Computed values

Ti$_3$NbGe$_2$ (No. 25)
functional: r²SCAN
cell volume per atom: 16 Å³ per atom

NiAs-type vanadium monotelluride
functional: r²SCAN+rVV10
largest atomic magnetic moment: 2.51 μB
J$_s$: 0.00 T
ferromagnetic stabilization energy relative to the lowest competing magnetic order: -164 meV per magnetic atom

Mn3Cu2 (I4/mmm), (107) surface
functional: r²SCAN
E$_{vac}$ − E$_F$: 4.1 eV

PIO$_4$ (No. 82)
functional: r²SCAN
bulk modulus K: 50 GPa

Mn9FeZnAl4B10 (Amm2)
functional: GGA-PBEsol
net spin moment: 0.0 μB per atom

AuGaTiS4 (Imma)
functional: r²SCAN+rVV10
ΔE$_f$: -0.8 eV/atom

barium titanium sulfide (No. 9)
functional: r²SCANh
computed smallest direct gap: 1.22 eV
volumetric mass density: 3.95 g cm⁻³
lab value: BaTiS3 (quasi-1D hexagonal, P63cm): band gap 0.35 eV (polarised infrared transmission)

AlNbMoO7 (P21)
functional: r²SCAN+rVV10
volumetric mass density: 4.76 g cm⁻³
formation energy ΔE$_{cp}$ relative to the most competing phases: 35 meV/atom
E$_{coh}$: 6.33 eV/atom